Computed values

Within r2SCAN, tetragonal Nd2MgNi2 (space group P4/mbm) is found to have a density of 6.59 g/cm³, an energy above competing phases of 13 meV/atom and a states at Fermi level of 0.69 per eV per atom. Within r2SCAN, orthorhombic ZnAlSbTe (space group Pmm2) is found to have a bulk modulus of 51 GPa. Within r2SCAN+rVV10, rhombohedral Zr2Zn3Al (space group R-3m) is found to have a density of 6.75 g/cm³, an energy above competing phases of 1 meV/atom, a cohesive energy of 3.91 eV/atom and a states at Fermi level of 0.43 per eV per atom. Within r2SCAN, the orthorhombic VRh(021) surface (space group Cmmm) is found to have a surface energy of 2.58 J/m². hexagonal Y6Ni2Pt (space group P-62m) was studied in r2SCAN, where its bulk modulus equals 68 GPa. Within HSE06, orthorhombic ordered GeSe0.75S0.25 (space group Pmn21) is found to have a theoretical band gap of 1.17 eV. When GeSe0.75S0.25 (alloy, Pnma) is measured, the band gap is 1.27 eV (nanostructure, diffuse reflectance). Within r2SCAN, tetragonal Rb3TaO4 (space group I-42m) is found to have a net magnetic moment of 0.00 μB per atom. the monoclinic La2Sn2O7(011) surface (space group P21/m) was studied in r2SCAN+rVV10, where its ionization potential equals 6.05 eV. Within r2SCAN, LaAl3O6 (space group C2/c) is found to have a net magnetic moment of 0.00 μB per atom. Within r2SCAN, orthorhombic Mn2Pt5Al (space group Cmmm) is found to have a density of 15.59 g/cm³, an energy above competing phases of -13 meV/atom, a cohesive energy of 5.56 eV/atom and a states at Fermi level of 0.24 per eV per atom. hexagonal V2SiC (space group P63/mmc) (face: (0 0 1), rich: C) was studied in r2SCAN, where its surface energy of the lowest termination of (001) at the C-rich limit equals 2.88 J/m². A lanthanum substitutional on zirconium (LaZr) in rhombohedral MgZrO3 (space group R3c) was studied in the study of a defect (r2SCAN, against HSE06's band edges, with one trapped carrier's self-interaction removed), where its defect's formation energy in mid-gap, under the growth that favours it equals 0.86 eV. Within r2SCAN, hexagonal Ti3Fe2Si3 (space group P63/mcm) is found to have a largest atomic moment of 2.27 μB, a magnetisation of 0.00 T, a size of the spin polarisation at Fermi level of 0.00 % and a lead of parallel spins over the best other order of -65 meV per magnetic atom. Within r2SCAN, helium at an interstitial site (He_{i}) in cubic ordered Sn0.125Ge0.875 (space group P-43m) is found to have a binding energy of one added He atom of -0.78 eV, a volume that one added He atom takes up of 4.3 Å³ and a change of the cell's net moment with one He atom added of 0.00 μB. tetragonal Ba3GeO5 (space group I4/mcm) was studied in DD-r2SCANH with spin-orbit coupling, where its excess of the least direct gap over the band gap by DD-r2SCANH equals 0.00 eV. Within r2SCAN, orthorhombic Y2Ir3Si5 (space group Ibam) is found to have a shear modulus of 73 GPa and a Young's modulus of 193 GPa. monoclinic P4S4 (space group P21/c) was studied in the study of doping limits (r2SCAN+rVV10, against HSE06's band edges), where its n-type doping limit below the conduction-band bottom equals 0.70 eV. Within optB86b-vdW, ikunolite (Bi4S3) (space group R-3m) is found to have a formation energy of -0.27 eV per atom. the rhombohedral BiNi4O8(0001) surface (space group R-3m) was studied in r2SCAN, where its adsorption energy of H2O by r2SCAN equals -0.92 eV, its adsorption energy of NH3 by r2SCAN equals -0.86 eV and its adsorption energy of H2O less that of NH3 by r2SCAN equals -0.058 eV. the CrB-type ThIr(010) surface was studied in r2SCAN, where its surface energy equals 1.11 J/m². Within r2SCAN, a neutral Mo vacancy in monoclinic MoO2 (space group P21/c) (Mo-rich) is found to have a formation energy of 3.83 eV. Within derived from HSE06, and from the study of self-trapping (r2SCAN, with the carrier's self-interaction removed), rhombohedral Ba2Mg(BO3)2 (space group R-3m) is found to have a theoretical band gap less the depth of the self-trapped hole's level of 5.05 eV. Within revTPSS, Y5Ge3 (space group P63/mcm) is found to have a net magnetic moment of 0.00 μB per atom. Within r2SCAN, α-B2O3 is found to have a volume of 9.2 Å³ per atom. In the lab, it shows a volume of 9.05 Å³/atom (diffraction). Within r2SCAN, La2Ir5B4 (space group Fmmm) is found to have a theoretical band gap of 0.00 eV. Within r2SCAN, tetragonal ZrCu2Si2 (space group I4/mmm) is found to have a net magnetic moment of 0.00 μB per atom. Within r2SCAN, the (10-11) surface of MgScAlO4 (space group R3m) is found to have a surface energy of 1.32 J/m². Within r2SCAN, the trigonal Au4ZnIn2Sn3(0001) surface (space group P3m1) is found to have an adsorption energy of O by r2SCAN of 0.478 eV, an adsorption energy of OOH by r2SCAN of 3.21 eV and an adsorption energy of O less that of OOH by r2SCAN of -2.73 eV. Be35WSe36 (space group P3m1) was studied in r2SCAN, where its shear modulus equals 53 GPa and its Young's modulus equals 131 GPa. Within r2SCAN, rhombohedral W3Mn20C6 (space group R-3m) is found to have a bulk modulus of 144 GPa. Within r2SCAN+rVV10, tetragonal CuZn2AlS4 (space group I-42m) is found to have a volume of 18.8 Å³ per atom. Within a fit to the RPA's screening (on r2SCAN's bands), thortveitite-type Ca2As2O7 (space group C2/m) is found to have an inverse range of the screening of 1.37 Å⁻¹.